Computed values

Task: estimate the r2SCAN-L result for TiZr2Si2 (P4/mbm).
Answer: formation enthalpy -0.82 eV per atom

Q: What does DFT (PBEsol) give for BaHfN2 (I-42d) (remark: without LO-TO splitting)?
A: The highest optical phonon frequency at Γ is 804 1/cm.

Task: estimate the HSE06 hybrid DFT result for Zr6CB5 (P4/mmm) (at the lattice parameters of Zr6CN5).
Answer: D(E) averaged from about 0.4 eV below to about 0.4 eV above EF 0.380 states/eV per atom

Q: What does DFT (PBEsol) give for Ti6O (Cmmm)?
A: The bulk resistivity at room temperature is 40.6 μΩ·cm.

Q: What does DFT (PBEsol) give for ZrPtSn (P-62m)?
A: The formation enthalpy is -0.86 eV per atom.

Task: estimate the DFT-LDA result for PtTe (P63/mmc).
Answer: theoretical Eg 0.00 eV
In experiments on PtTe (R-3m), the band gap is 0 eV (a metal, no gap).

Task: estimate the SOGGA result for CaZn2Ga2 (Fmmm).
Answer: theoretical Eg 0.00 eV

Q: What does r2SCAN+D3(BJ) give for Mg2ScNbO6 (R3)?
A: The reciprocal of the direction-averaged inverse hole effective mass is 2.067 m_0.